First-principles data

Formula, Space group, Case, Functional, Remark, Formation energy [eV/atom], experiment
LiGaCl4, C2/m, "atomically thin sheet, 1-layer-thick film", PET-OMAD-S+D3(BJ) (machine-learned potential), -, -1.4, -
ordered InP0.25As0.75, Pmm2, -, PBE, -, -0.2, -
BaSrCoMnO5, Pmmm, -, WC, -, -2.2, -
CuAlTi2O6, R3, -, PBE, -, -2.5, -
SiO2, Cc, -, MACE-MPA-0 (machine-learned potential), -, -3.0, "formation enthalpy -907.4 kJ/mol (298.15 K, assessed thermochemical data)"
ordered PdGe0.5Si0.5, Pmn2_1, -, PET-OMAD-S (machine-learned potential), -, -0.6, -
Co2NiSi6, Immm, -, SevenNet-0 (machine-learned potential), -, -0.5, -
Ba2SrTi3O9, Pm, -, WC, doubtful: it includes the strain energy of another functional's geometry, -3.2, -
TaS2, R-3m, -, rev-vdW-DF2, -, -1.3, "TaS2 (P63/mmc): formation enthalpy -1.223 eV/atom (powder, Kubaschewski's thermochemical tables)"
MoReS4, Cm, "sheet, 1 layer", PET-OMat-S (machine-learned potential), doubtful: it includes the strain energy of another functional's geometry, -0.6, -
PbSiGe6, Amm2, -, rSCAN, doubtful: it includes the strain energy of another functional's geometry, 0.1, -
In2Al2S5O, C2, -, MACE-MPA-0 (machine-learned potential), -, -0.9, -
Sr3BaHF7, Amm2, -, SevenNet-0 (machine-learned potential), -, -3.5, -
W2P3N, Cm, -, PET-OMat-S (machine-learned potential), -, -0.2, -
K4CdP2, R-3m, -, PET-OMat-S (machine-learned potential), -, -0.4, -
Zn3Ag5, Amm2, -, PBEsol, -, 0.0, -
Al4GaP4Sb, Cm, -, PBE, -, -0.5, -
MgCdZnO3, Cm, -, MACE-MPA-0 (machine-learned potential), -, -1.8, -
ordered Ge0.75Si0.25, C2/m, -, PBEsol, -, 0.0, -
GaBAl6N8, Cm, -, PBE, -, -1.1, -
TiWGa6, C2/m, -, PBE, -, -0.1, -
ordered Sc0.75Al0.25N, Pm-3m, -, PET-OMAD-S (machine-learned potential), -, -1.8, -
TiIrSi2, Pmc21, -, r²SCAN, -, -0.6, -
PtS, P4_2/mmc, -, PBEsol, -, -0.5, "formation enthalpy -81.6 kJ/mol, or -0.423 eV/atom (cooperite)"